Within GW (G0W0 from r2SCAN), orthorhombic CaSnO3 is found to have a computed least direct gap of 4.88 eV, a quasiparticle weight at valence top of 0.77, a quasiparticle weight at conduction bottom of 0.83, a computed band gap with spin-orbit coupling of 4.78 eV and a computed least direct gap with spin-orbit coupling of 4.89 eV. When CaSnO3 (Pnma) is measured, the band gap is 4.4 eV (powder, diffuse reflectance).

Within HSE, C20H22CuO4 (P-1, triclinic) is found to have a computed least direct gap of 3.05 eV.

Within r2SCAN+U+rVV10, RbYCoCl6 (C2, monoclinic) is found to have a computed least direct gap of 3.64 eV.

Within HSE, KMgScCl6 (P-31c) is found to have a computed least direct gap of 5.80 eV and a computed band gap with spin-orbit coupling of 5.76 eV.